TiTe<sub>4</sub> in P4/mcc / LDA / volume 27.1 Å³ per atom
La2YO3 in P-3m1, +2.4% biaxial strain in the (0001) plane / MACE-MPA-0 (machine-learned potential) / volume 16.2 Å³ per atom
CdPb<sub>4</sub>STe<sub>4</sub> in R-3m, (0001) in-plane biaxial strain of -0.8% / PET-OMAD-S (machine-learned potential) / volume 30.2 Å³ per atom
HgCd<sub>5</sub>S<sub>5</sub>Se in P3m1 / PBEsol / formation energy -0.56 eV per atom
Hg<sub>3</sub>MgSe<sub>2</sub>Te<sub>2</sub> in Cmm2 / mBJ / computed smallest direct gap 0.744 eV
PtBaSeO<sub>6</sub> in P312 / PBEsol / lowest optical phonon at the zone centre (negative if imaginary) 90.09 cm⁻¹ / mean electronic relative permittivity 4.785 / long-wavelength refractive index (mean over directions) 2.187 / birefringence (extraordinary less ordinary index) -0.453
BSi<sub>2</sub>P in I-42d, at 4 GPa / LDA / computed smallest direct gap 0.234 eV
CoTi<sub>2</sub> in I4/mmm / rev-vdW-DF2 / volume 13.9 Å³ per atom; vs experiment: CoTi2 (Fd-3m): volume = 12.70 Å³/atom (diffraction)
CaSrRa<sub>2</sub>Br<sub>8</sub> in C2/m, uniaxial [010] strain of +1% / PBEsol / lowest optical phonon at the zone centre (negative if imaginary) 21.65 cm⁻¹ / mean electronic relative permittivity 3.458 / long-wavelength refractive index (mean over directions) 1.860
TaMoS3Te in P3m1 / rVV10 / lowest optical phonon at the zone centre (negative if imaginary) 23.03 cm⁻¹
ZnAu<sub>2</sub>GeS<sub>4</sub> in I-42m / PBEsol / formation energy -0.24 eV per atom
CuNi in Pm-3m / r²SCAN (remark: without LO-TO splitting) / highest zone-center phonon 273 cm⁻¹